- CoNiAl in #156, -0.75% isotropic strain within the (10$\bar{1}$0) plane: PBEsol net magnetic moment μ 0.4 Bohr magnetons per atom
- SnGeN$_{2}$ in #14: PBE direction-averaged hole mass m$_{h}$ (harmonic mean) 0.687 m₀
- GeF2 in Pnma, +1.5% biaxial strain in the (010) plane: PBE+D3(BJ) V/N 17 A^3/atom [observed: unstrained GeF2 (P212121): volume = 16.73 Å³/atom (diffraction)]
- MgS (magnesium sulfide) in #186: PBE+D3 computed minimum direct band gap 3.234 eV
- LiTi$_{3}$Se$_{6}$ in #164: PBE+D3(BJ) mass density 5.355 g/cm3, mean nearest-neighbour (NN) spacing 2.554 Å, unit cell dimension a 3.514 Å, unit-cell edge length c 18.11 Å, average distance from the Se site to its first coordination shell 2.567 Å
- InBPAs in #46: PBEsol (remark: doubtful: the gap is so narrow that the bands may be crossed or inverted) computed band-gap energy 0.0 eV
- Co$_{3}$Pd$_{3}$In$_{2}$Bi$_{2}$ in #25, +2% isotropic strain within the (010) plane: PBEsol electronic density of states near the Fermi level (within about 0.2 eV) 0.811 states/eV per atom, degree of spin polarisation around E$_{F}$ -27.19 %, largest local spin magnetic moment μ$_{spin}$ 1.387 Bohr magnetons, energy relative to the unstrained structure 11.10 meV/atom, half-trace of the in-plane stress tensor (compression negative) 4.803 GPa
- PrY in #166: r²SCAN (remark: not the ground state) net magnetic moment μ 1.4 Bohr magnetons per atom
- ScInN$_{2}$ in #156: PBEsol isotropic shear modulus μ (Hill approximation) 47.02 GPa, Hill-averaged Young's modulus 126.8 GPa, stiffness matrix element C11 224.9 GPa, stiffness matrix element C12 124.3 GPa, stiffness matrix element C13 106.7 GPa
- B3 aluminum phosphide: r²SCAN V/N 20 A^3/atom
- TaWGe4 in Cmmm: PBE heat of formation -0.1 eV per atom
- KBe$_{2}$BO$_{3}$F$_{2}$ in #155, at 20 gigapascals: PET-OMat-S (machine-learned potential) V/N 8 A^3/atom [observed: KBe2BO3F2 (R32) at ambient pressure: volume = 11.78 Å³/atom (diffraction)]